r²SCAN gives SrMgF4 in Cmc21 an optical dielectric constant of 2.10, a frequency of the lowest Γ-point optical mode of 61 1/cm, a highest Γ-point phonon frequency including LO–TO splitting of 574 1/cm and a mean polar phonon frequency of 84 1/cm.

r²SCAN predicts that thallium(I) tricyanomethanide in R3̄c, No. 167 has a low-frequency dielectric constant of 9.0.

r2SCAN+rVV10 gives TlInCl₂ in Amm2, No. 38 a calculated density of 5.61 g/cm³ and a cohesive energy (E_coh) of 3.01 eV/atom.

r2SCAN+rVV10 gives BaYZn3GaO7 in P63mc a magnetic moment per atom of 0.00 μB per atom.

r2SCAN+rVV10, from the Fermi surface predicts that SrSn in Cmcm, No. 63 has a mean plasma frequency of 2.58 eV.

r²SCAN predicts that NaVO₂(OH)₂ in Fdd2, No. 43 has a magnetic moment per atom of 0.00 μB per atom.

r²SCAN gives LuHfPb in P4/nmm, No. 129 a magnetic moment per atom of 0.00 μB per atom.

r²SCAN gives ZrGa₂ in Fd3̄m, No. 227 a magnetic moment per atom of 0.00 μB per atom.

HSE06 predicts that BaGaSiH in P3m1 has a calculated smallest direct gap of 1.54 eV.

r²SCAN predicts that barium diazide in P2₁/m, No. 11 has a low-frequency dielectric constant of 6.9. Experiment gives Ba(N3)2 (P21/m) a static permittivity of 7.7.

PBEsol, quasi-harmonic to first order gives Ba2Cu3P4 in Ibam a mean linear CTE (300–1000 K, PBEsol) of 16.1 ×10⁻⁶ K⁻¹, a PBEsol coefficient of linear thermal expansion (CLTE) at 300 K, averaged over the three axes of 15.3 ×10⁻⁶ K⁻¹, an average Grüneisen parameter at 300 K (PBEsol) of 1.74 and a thermal pressure coefficient αK_T at 300 K (PBEsol) of 3.52 MPa/K.

PBEsol gives BaRu2Sb2 in I4/mmm a volume per atom of 23.4 Å³/atom.

r²SCAN predicts that ordered BaZr₀.₅Ti₀.₅O₃ in Amm2, No. 38 has a calculated density of 6.01 g/cm³, an E_hull (compound itself excluded from the hull) of 4 meV/atom and a cohesive energy (E_coh) of 6.65 eV/atom.

r2SCAN+rVV10 predicts that CsGdS₄ in P4/nbm, No. 125 has a formation enthalpy of -1.46 eV/atom.

at 0 K, r2SCAN predicts that ordered Ga₀.₅Al₀.₅PO₄ in C2, No. 5 has a largest component of the clamped Pockels tensor of 0.81 pm/V, a largest clamped electro-optic figure of merit n³r/ε with ε along the field of 0.66 pm/V and a clamped n³r along the optimal direction of 2.9 pm/V.

r2SCAN+rVV10 gives LiGaPo₂ in I4̄2d, No. 122 a calculated density of 6.34 g/cm³, an E_hull (compound itself excluded from the hull) of 18 meV/atom and a cohesive energy (E_coh) of 2.87 eV/atom.

PBEsol with the coupling to phonons predicts that MgAg2Zn in Fm-3m has an electronic heat capacity coefficient γ_el of 3.21 mJ/(mol K²).

r²SCAN predicts that CrB-type yttrium monosilicide in Cmcm, No. 63 has a volume per atom of 21.7 Å³/atom.

r²SCAN predicts that Co₂Ni₂BeB₄ in Immm, No. 71 has a G of 123.6 GPa and a Young's modulus E of 309 GPa.

r2SCAN+rVV10 gives TlFeS₂ in C2/m, No. 12 a volume per atom of 23.4 Å³/atom. Measurements on it find a volume of 23.69 Å³/atom (diffraction).

r²SCAN gives MoBeGa₂ in I4/mmm, No. 139 a magnetic moment per atom of 0.00 μB per atom.

r2SCAN+rVV10 predicts that NbMo₂Si₆ in Fmmm, No. 69 (wavelength: 2480, thickness: 10) has a smallest principal plasma frequency ħω_p of 2.59 eV, a R at 2480 nm of 80 %, a plasmonic quality factor −ε_1/ε_2 at 2480 nm of 0.89, a lightness index L* of 75, an a* (redness/greenness) of -4 and a b* (yellowness/blueness) of -2.

PBEsol predicts that CaInSn₂ in P4/mmm, No. 123 has a volume per atom of 25.5 Å³/atom.

r2SCAN+rVV10, averaged at 300 K gives lead carbodiimide in C2/m, No. 12 a ⟨m_h*⟩ of 0.76 mₑ.